Formula; Space group; Case; observed; Functional; Remark; Cell volume per atom [A^3/atom]
GaAcF6; No. 166; 4 GPa; -; r2SCAN+SOC; -; 12
RuNbN2; No. 26; -; -; AM05; -; 11
A15 IrV3; -; -3% strain applied along the [001] axis; unstrained IrV3 (Pm-3n): volume = 13.70 Å³/atom (diffraction); SevenNet-0 (machine-learned potential); -; 14
AlGaSe3; No. 161; -; -; MS-PBEl; -; 21
CdSn2I6; C2/m; -; -; r2SCAN+rVV10; -; 39
Zn4YMg; No. 71; -; -; HISS; -; 19
GaFe2B2; No. 65; -; -; MACE-MPA-0 (machine-learned potential); -; 9
NiAs-type SnIr; No. 194; +0.5% (11-20) biaxial strain; unstrained SnIr (P63/mmc): volume = 19.05 Å³/atom (diffraction); HSE; -; 19
Cd2Zn3Se2Te3; R3m; -; -; r²SCAN; -; 29
Sr2Rh2GeSi; P4mm; -; -; optB86b-vdW; doubtful: it relaxed to a cell whose proportions differ from the given one's by over 8%; 24
BeCd2SeTe2; No. 44; -; -; GGA-PBEsol; -; 28
NiRh5; No. 123; -1% strain applied along the [001] axis; -; MACE-MPA-0 (machine-learned potential); -; 14
AlNb; No. 11; -; -; LDA; -; 16
ZnCdMg2O4; No. 160; -; -; r²SCAN; -; 10
PdCaSr2Ba; No. 123; -; -; AM05; -; 42
GaMoNbSc; No. 99; -0.5% (110) biaxial strain; -; HSE; -; 18
Ta3Nb5Mo4; I4/mmm; -; -; r²SCAN; -; 17
Au4HfY; No. 123; -; -; GGA-PBEsol; -; 19
Sc2SeS; P63/mmc; -; -; WC; -; 18
hexagonal FeGe; No. 191; -; FeGe (P213): volume = 12.89 Å³/atom (diffraction); TM; -; 14
Cs2CdZnP2; P-6m2; -; -; GGA-PBEsol; -; 30
GaIn3Se2S2; No. 160; 1.5 GPa; -; HSE06+D3(BJ); -; 25
MgCdHg2SeTe3; Cm; -; -; r2SCAN-L; -; 34
PdPtF6; R-3; +0.5% uniaxial strain along [0001]; unstrained PdPtF6 (R-3): volume = 13.11 Å³/atom (diffraction); OFR2; -; 13
Al2Sc4CN; No. 164; -; -; r²SCAN; -; 17
Al4In3P4As3; No. 160; 3 GPa; -; PET-OMat-S (machine-learned potential); -; 23
MgZr3; No. 47; -; -; r²SCAN; -; 23
Ga3In2As4Sb; No. 160; -; -; r²SCAN; -; 26
Cs2Hg3Ti2S8; P-1; -; -; HSE; -; 30
VHfSi2O7; No. 5; 3 GPa; -; HSE; -; 11
CdSn2O2Br2; C2/m; -; -; rVV10; -; 23
Sc2AlF9; P-3m1; -; -; HSE; -; 15